Computed values

## divanadium carbide (Pbcn, orthorhombic)
rev-vdW-DF2 results
volume: 10.8 Å³ per atom
measured: volume 10.99 Å³/atom (diffraction)

## V8C7 (P4332)
rev-vdW-DF2 results
volume: 9.5 Å³ per atom

## molybdenum tetraiodide (Cmc2$_1$, orthorhombic)
rev-vdW-DF2 results
remark: open d shells are described poorly without a U
volume: 34.4 Å³ per atom

## ZnP2 (P41212)
rev-vdW-DF2 results
volume: 19.9 Å³ per atom
measured: volume 19.82 Å³/atom (diffraction)

## ditantalum nitride (P$\bar{3}$1m, trigonal)
rev-vdW-DF2 results
volume: 13.3 Å³ per atom

## dititanium carbide (Fd$\bar{3}$m, cubic)
rev-vdW-DF2 results
volume: 13.2 Å³ per atom

## iridium(III) iodide (Fddd, orthorhombic)
rev-vdW-DF2 results
volume: 33.2 Å³ per atom

## beta-silicon triboride
rev-vdW-DF2 results
volume: 10.2 Å³ per atom

## Ir$_2$Al$_9$ (P2$_1$/c, monoclinic)
rev-vdW-DF2 results
volume: 16.4 Å³ per atom
measured: volume 16.23 Å³/atom (diffraction)

## iridium trifluoride (R$\bar{3}$c, rhombohedral)
rev-vdW-DF2 results
volume: 12.2 Å³ per atom
measured: volume 12.13 Å³/atom (diffraction)

## MoI2 (Cmce)
rev-vdW-DF2 results
volume: 35.4 Å³ per atom
measured: volume 34.64 Å³/atom (diffraction)

## rhodium (Fm$\bar{3}$m, cubic)
GGA-PBEsol results
volume: 13.5 Å³ per atom
measured: volume 13.75 Å³/atom (diffraction)

## marcasite-type ruthenium diphosphide (Pnnm, orthorhombic)
rev-vdW-DF2 results
volume: 14.7 Å³ per atom
measured: volume 14.42 Å³/atom (diffraction)

## ditantalum silicide (I4/mcm, tetragonal)
rev-vdW-DF2 results
volume: 16.1 Å³ per atom

## Nb$_2$P (Pmma, orthorhombic)
rev-vdW-DF2 results
volume: 15.9 Å³ per atom
measured: volume 15.89 Å³/atom (diffraction)

## VF4 (P21/c)
rev-vdW-DF2 results
remark: has imaginary modes; open d shells are described poorly without a U
volume: 12.8 Å³ per atom
measured: volume 12.83 Å³/atom (diffraction)

## trimolybdenum phosphide (I$\bar{4}$2m, tetragonal)
rev-vdW-DF2 results
volume: 14.5 Å³ per atom
measured: volume 14.46 Å³/atom (173 K, diffraction)

## Mo$_5$Al$_{22}$ (Fdd2, orthorhombic)
rev-vdW-DF2 results
volume: 15.5 Å³ per atom

## diniobium carbide (Pnma, orthorhombic)
rev-vdW-DF2 results
volume: 14.0 Å³ per atom

## graphite (C) (P63/mmc)
rev-vdW-DF2 results
volume: 8.8 Å³ per atom
measured: volume 8.82 Å³/atom (diffraction)

## skutterudite rhodium triphosphide
rev-vdW-DF2 results
volume: 16.3 Å³ per atom

## beta-PtO2 (Pnnm)
rev-vdW-DF2 results
volume: 10.9 Å³ per atom

## iridium tetrafluoride (Fdd2, orthorhombic)
rev-vdW-DF2 results
remark: open d shells are described poorly without a U
volume: 12.9 Å³ per atom

## V$_8$O (P4$_2$/mnm, tetragonal)
rev-vdW-DF2 results
remark: open d shells are described poorly without a U
volume: 12.4 Å³ per atom

## ruthenium(III) bromide (P6$_3$/mcm, hexagonal)
rev-vdW-DF2 results
remark: has imaginary modes; open d shells are described poorly without a U
volume: 26.6 Å³ per atom
measured: volume 26.69 Å³/atom (293 K, diffraction)

## TiZn$_{16}$ (Cmcm, orthorhombic)
rev-vdW-DF2 results
volume: 14.9 Å³ per atom
measured: volume 15.28 Å³/atom (diffraction)

## Ti3P-type Ta$_3$Si
rev-vdW-DF2 results
volume: 16.8 Å³ per atom

## D011 nickel trialuminide
rev-vdW-DF2 results
volume: 14.6 Å³ per atom

## orthorhombic dimolybdenum carbide
rev-vdW-DF2 results
volume: 12.4 Å³ per atom

## Zr$_4$Al$_3$ (P6/mmm, hexagonal)
rev-vdW-DF2 results
volume: 19.6 Å³ per atom

## skutterudite nickel triphosphide
rev-vdW-DF2 results
volume: 15.0 Å³ per atom
measured: volume 14.92 Å³/atom (diffraction)

## AlB2-type scandium diboride
rev-vdW-DF2 results
volume: 9.9 Å³ per atom
measured: volume 10.08 Å³/atom (diffraction)